Q: What does r2SCAN+rVV10 give for tetragonal NaAlSe<sub>2</sub> in I4/mcm?
A: The atomic volume is 23 A^3/atom.
Measurements on NaAlSe2 (C2/c) find a volume of 24.88 Å³/atom (diffraction).

Task: estimate the r2SCAN meta-GGA result for orthorhombic ScNiIn in Pmma.
Answer: ΔE<sub>f</sub> -0.5 eV/atom

Task: estimate the HSE06, as a correction to r2SCAN+rVV10 result for the (0 1 0) surface of orthorhombic SiTe in Cmc2<sub>1</sub>.
Answer: HSE06 ionisation potential (IP) for the lowest-energy facet 4.76 eV and E<sub>vac</sub> − E<sub>C</sub> (HSE06) 3.65 eV

Task: estimate the r2SCAN+rVV10 result for the (211) surface of Rh2NbIn in Fm-3m.
Answer: surface energy σ 1.9 J/m²

Q: What does HSE06 hybrid DFT give for orthorhombic AgCdAsO<sub>4</sub> in Pnma?
A: The calculated lowest direct bandgap is 2.46 eV.

Task: estimate the HSE06 hybrid DFT result for tetragonal BaSnCl<sub>2</sub>F<sub>2</sub> in P4mm.
Answer: calculated VBM–CBM gap 4.0 eV

Task: estimate the r2SCAN meta-GGA result for the (0001) surface of trigonal NiVTe<sub>2</sub> in P-3m1 (slab: large).
Answer: energy of hydrogen adsorption with the regularized-restored SCAN (r²SCAN) functional -0.36 eV

Task: estimate the r2SCAN meta-GGA result for monoclinic LaLu<sub>8</sub>Y<sub>7</sub>O<sub>16</sub>(O<sub>2</sub>)<sub>8</sub> in Cm.
Answer: net spin moment 0.0 μ_B/atom

Q: What does r2SCAN meta-GGA give for Li15Sn4 in I-43d?
A: The bulk modulus B is 25 GPa.

Q: What does r2SCAN meta-GGA give for hexagonal ScAl<sub>2</sub>B<sub>6</sub> in P6/mmm?
A: The ΔE<sub>f</sub> is -0.3 eV/atom.

Task: estimate the r2SCAN meta-GGA result for DyRhH2 in P4/mmm.
Answer: mass density 9.74 g/cc, E<sub>hull</sub> (compound itself excluded from the hull) 60 meV per atom and total DOS at the Fermi energy 0.32 per eV per atom

Task: estimate the r2SCAN meta-GGA result for the (0 4 1) surface of orthorhombic LaCu<sub>4</sub>Si<sub>2</sub> in Cmmm.
Answer: workfunction 3.9 eV

Task: estimate the r2SCAN+U result for tetragonal Ba<sub>2</sub>FeUO<sub>6</sub> in I4/mmm.
Answer: calculated lowest direct bandgap 0.49 eV

Task: estimate the r2SCAN meta-GGA result for rhombohedral CdTi(BO<sub>3</sub>)<sub>2</sub> in R-3.
Answer: ΔE<sub>f</sub> -2.6 eV/atom

Task: estimate the r2SCAN meta-GGA result for cubic Cu<sub>3</sub>AlS<sub>4</sub> in P-43m.
Answer: bulk modulus B 89 GPa

Task: estimate the optB86b-vdW result for cubic U<sub>3</sub>NbC<sub>4</sub> in Pm-3m.
Answer: mass density 12.71 g/cc, E<sub>hull</sub> (compound itself excluded from the hull) 51 meV per atom and total DOS at the Fermi energy 0.88 per eV per atom